DFT results

When a neutral Ti-on-Pd antisite in Ti2PdN in R-3m (28-atom cell) is calculated with LDA (remark: doubtful: the average over energy may be far from the value at the Fermi level itself, and can even change the other way), the near-Fermi-level density of states (DOS, window half-width ≈ 0.4 eV) is 0.729 states/eV per atom.

When an As-on-Se substitution (As(Se)) (site 2 of 2) in MgZnSe2 (magnesium zinc selenide) in Pmc21 (1/16 substitution) is calculated with r2SCAN+D3(BJ), the net spin magnetic moment per cell is 1 Bohr magnetons and the highest spin magnetic moment among all atomic sites is 0.360 Bohr magnetons.

We ran HSE06 on neutral Li in an interstitial position (Li(i)) in O5PPdSr in C2/c (32 atoms per supercell, pure elements as reference) (remark: doubtful: it includes the strain energy of another functional's geometry) and found that its formation energy is -3.25 eV.

We ran HSE06 on the (110) rutile O2Ti surface (9.8 Å thick film) and found that its theoretical band gap is 2.82 eV. Measurements on bulk O2Ti (rutile, P42/mnm) find a band gap of 3.05 eV.

We ran r2SCAN on Cu substituting for Mo in MoAl5 in R-3c (1 in 8) and found that its near-Fermi-level density of states (DOS, window half-width ≈ 0.4 eV) is 0.290 states/eV per atom.

When a 2D sheet of BiCuP2Se6 in R-3 (2 ML) is calculated with r2SCAN+D3(BJ), the electron affinity (EA) is 4.02 eV.

We ran PET-OMat-S (machine-learned potential) on a neutral Al-site vacancy (V(Al)) in ZrRhAl2 intermetallic in P4/mmm (32 atoms per supercell, pure elements as reference) and found that its formation energy is 2.52 eV.

We ran BEEF-vdW on FeRu3Co2Ni2 in Fmm2 and found that its near-Fermi-level density of states (DOS, window half-width ≈ 0.4 eV) is 1.313 states/eV per atom, its spin polarization near EF is -2.97 % and its highest spin magnetic moment among all atomic sites is 2.423 Bohr magnetons.

When a Cr-on-Al substitution (Cr(Al)) (next to 8 Al and 4 Ti) in r-Al2Ti (1/16 substitution) is calculated with HSEsol, the near-Fermi-level density of states (DOS, window half-width ≈ 0.4 eV) is 0.355 states/eV per atom.

We ran r2SCAN on a P-on-O substitution (P(O)) (5-fold site) in Cd2SnO4 (cadmium tin oxide) in Pbam (1/16 substitution) and found that its substitution energy is 5.17 eV.

When Cu2InSn intermetallic in Pmmn is calculated with SevenNet-l3i5 (machine-learned potential), the atomic volume is 19.3 Å³ per atom.

We ran N12 on neutral Fe on the Nb site (Fe(Nb)) in NbFeCo4 intermetallic in F-43m (24 atoms per supercell, pure elements as reference) and found that its formation energy is 1.74 eV.

When neutral Fe on the Ge site (Fe(Ge)) in HfFeGe (hafnium iron germanide) in P4/nmm (24 atoms per supercell) is calculated with HSE06, the near-Fermi-level density of states (DOS, window half-width ≈ 0.4 eV) is 0.418 states/eV per atom, the spin polarization near EF is -29.24 %, the net spin magnetic moment per cell is 21.81 Bohr magnetons and the highest spin magnetic moment among all atomic sites is 2.914 Bohr magnetons.

When a Ga-on-Co substitution (Ga(Co)) in Mn2CoGe (manganese cobalt germanide) in F-43m (1/8 substitution) is calculated with r2SCAN (remark: doubtful: the cells may be in different spin or electronic states, so their differences needn't come from the stated change), the near-Fermi-level density of states (DOS, window half-width ≈ 0.4 eV) is 0.544 states/eV per atom, the spin polarization near EF is 13.51 %, the net spin magnetic moment per cell is 21.73 Bohr magnetons and the highest spin magnetic moment among all atomic sites is 3.543 Bohr magnetons.

When Se substituting for Te in V3Te2 in I4/mmm (1 in 10) is calculated with r2SCAN, the near-Fermi-level density of states (DOS, window half-width ≈ 0.4 eV) is 0.681 states/eV per atom.

When Sr2Pt3ZnGe4 (strontium platinum zinc germanide) in P-4m2 is calculated with PBEsol, the formation enthalpy is -0.73 eV/atom.

When Ge substituting for Si in orthorhombic BeSiN2 in Pna21 (1 in 8) is calculated with r2SCAN, the substitution energy is 2.65 eV.

We ran BEEF-vdW on a (10-10)-oriented surface of Y2HfN3 (yttrium hafnium nitride) in P-3m1 (8.6 Å thick film) and found that its near-Fermi-level density of states (DOS, window half-width ≈ 0.2 eV) is 0.317 states/eV per atom.

When a (100)-oriented surface of SrNi2Sb2 (strontium nickel antimonide) in P4/nmm (4.5 Å thick film) is calculated with PBEsol, the surface energy per unit area is 0.77 J m⁻².

When BaIrO3 (barium iridium oxide) in P63mc is calculated with LDA, the near-Fermi-level density of states (DOS, window half-width ≈ 0.4 eV) is 0.456 states/eV per atom.

We ran PET-OMAD-S (machine-learned potential) on Mg4Pd3Au intermetallic in R-3m and found that its elastic modulus C11 is 155.8 GPa, its elastic modulus C12 is 75.20 GPa, its elastic modulus C13 is 54.28 GPa, its elastic modulus C33 is 174.5 GPa and its elastic modulus C44 is 20.62 GPa.

We ran LC-ωPBE on Se substituting for Cl (2-fold site) in NbCl3I in C2/m (1 in 18) (remark: doubtful) and found that its theoretical width of the largest electronic gap close to EF is 5.878 eV.

When neutral Sb on the Al site (Sb(Al)) (site 2 of 6) in Al6As2P3Sb in Cm (72 atoms per supercell, pure elements as reference) is calculated with PET-OMat-S (machine-learned potential), the formation energy is 2.32 eV.

We ran LDA on the (311) L12 Ir3Ta surface in Pm-3m (3.5 Å thick film) and found that its theoretical band gap is 0.00 eV.

When Ca2MgRh2 intermetallic in P4/mbm is calculated with LDA, the near-Fermi-level density of states (DOS, window half-width ≈ 0.2 eV) is 0.359 states/eV per atom.

When a Pt-on-Sc substitution (Pt(Sc)) in wolframite-type O4ScTa (1/4 substitution) is calculated with r2SCAN+rVV10, the net spin magnetic moment per cell is 1 Bohr magnetons and the highest spin magnetic moment among all atomic sites is 0.562 Bohr magnetons.

When RbAlS2 (rubidium aluminum sulfide) in Ama2 is calculated with HSE06, the atomic volume is 32.4 Å³ per atom.

When Tl2GeF6 in Fm-3m is calculated with PBEsol, the formation enthalpy is -2.24 eV/atom.

We ran WC on AlGaInN4Sc in Pm and found that its theoretical band gap is 1.78 eV.

We ran r2SCAN on a Sc-on-Ta substitution (Sc(Ta)) in TaNb2W5 intermetallic in I4/mmm (1/4 substitution) and found that its lattice constant a is 4.546 Å, its c-axis lattice parameter is 12.84 Å, its mean distance between the dopant and its 8 nearest neighbours is 2.799 Å and its change in average atomic volume is 0.267 %.

We ran WC on a (110)-oriented surface of Ti2TaIr intermetallic in P4/mmm (6.5 Å thick film) and found that its near-Fermi-level density of states (DOS, window half-width ≈ 0.2 eV) is 1.218 states/eV per atom.

When a (10-10)-oriented surface of MgYRh intermetallic in P-62m (6.3 Å thick film) is calculated with PBEsol, the surface energy per unit area is 1.31 J m⁻².